Computed values

SevenNet-0 (machine-learned potential) gives ZrTiSi2 (space group P21/m) (+3% biaxial strain in the (100) plane) a V/N of 17.0 Å³ per atom.
DFT (LDA) predicts that an isolated sheet of ScGeGaTe4 has a theoretical energy band gap of 0.00 eV.
DFT-PBE gives CuGe2 (space group I4/mcm, #140) (started as I4/mcm) (remark: doubtful: it includes the strain energy of another functional's geometry) a formation energy from the elements of 0.17 eV/atom.
PET-OMat-S (machine-learned potential) predicts that CoNi2Cu (space group R3m, #160) (-2.4% uniaxial strain along [11-20]) has an E_strain of 5.306 meV atom⁻¹ and a uniaxial stress (tension positive) of -6.638 GPa.
PET-MAD-S 1.6 (machine-learned potential) gives MgS (space group P63mc, #186) (+1.5% biaxial strain in the (0001) plane) a V/N of 23.1 Å³ per atom. In the lab, unstrained MgS (Fm-3m) shows a volume of 17.61 Å³/atom (diffraction).
rSCAN predicts that MgZn2Se3 (space group P3m1, #156) has a directionally averaged hole effective mass (harmonic mean) of 0.350 m0.
revPBE+D3(BJ) gives an isolated sheet of Sb2Se3 an electron affinity of 4.20 eV.
DFT-PBE gives eta2-AlCu a d_min(Al–first shell) of 2.407 angstrom and a longest Al–neighbour distance in the first coordination sphere of 3.086 angstrom.